Simulation summary

fcc Ir [Fm-3m] by GFN1-xTB (tight binding) -> cell volume per atom 15 A^3/atom [experiment: volume = 14.15 Å³/atom (diffraction)]
orthorhombic Ir₄PdNi [Amm2] by r2SCAN -> cell volume per atom 14 A^3/atom
triclinic C₂₀H₁₆Br₂ [P-1] by rVV10 -> cell volume per atom 10 A^3/atom [experiment: volume = 10.60 Å³/atom (133 K, diffraction)]
tetragonal AuCu₂Al₃ [P4/mmm] by EAM (force field) -> cell volume per atom 16 A^3/atom